First-principles data

| crystal | space group | system | theory | atomic volume [Å3/atom] | lab value |
|---|---|---|---|---|---|
| YTaBi2O8 | Cmm2 | - | r²SCAN | 14.2 | - |
| Ga3In2P2Sb3 | I-4m2 | - | PBEsol | 27.2 | - |
| TaZr2Se4Te2 | P3m1, no. 156 | - | SCAN+rVV10 | 27.0 | - |
| Nb8Al | I4/mmm, no. 139 | - | r2SCAN+SOC | 17.8 | - |
| Nb2Mo2CN2 | Imm2, no. 44 | - | SevenNet-0 (machine-learned potential) | 11.9 | - |
| tetradymite-type Bi2Te2Se | - | -0.75% uniaxial strain parallel to [1-100] | LDA | 31.1 | - |
| HfTaTi2O8 | C2/m | +1.5% biaxial strain in the (001) plane | PBEsol | 11.4 | - |
| FeSn5 | I4/mcm | - | HSE12 | 25.2 | - |
| La4In5O13 | Pbam | - | SevenNet-0 (machine-learned potential) | 14.6 | - |
| S (elemental sulfur) | P3_221, no. 154 | at 1.5 gigapascals | r2SCAN+D3(BJ) | 21.8 | S (Fddd) at ambient pressure: volume 25.76 Å³/atom (298 K, diffraction) |
| ordered Ta0.5Nb0.5N | Cm, no. 8 | at 6 gigapascals | r²SCAN | 12.8 | - |
| HfTiVTa2C5 | Pm, no. 6 | - | MACE-MPA-0 (machine-learned potential) | 10.8 | - |